DFT results

crystal, space group, method, volume [Å³/atom], expt.
Y4BiTiTe4, I4/m, r2SCAN meta-GGA, 29.0, -
TaW2ReS8, Amm2, HSE06+D3, 18.5, -
Li5Ti10VO20, I-4, r2SCAN meta-GGA, 9.6, -
TiNb3Te3I5, Cm, r2SCAN+rVV10, 29.2, -
Ru4AlSi3, P4/mmm, r2SCAN meta-GGA, 12.5, -
Sr3LaO4, Pm-3m, DFT (PBEsol), 16.6, -
Sc6WO12, R-3, r2SCAN meta-GGA, 11.3, volume = 11.66 Å³/atom (diffraction)
Cs2AuIn3Te6, C2/c, r2SCAN+rVV10, 39.5, -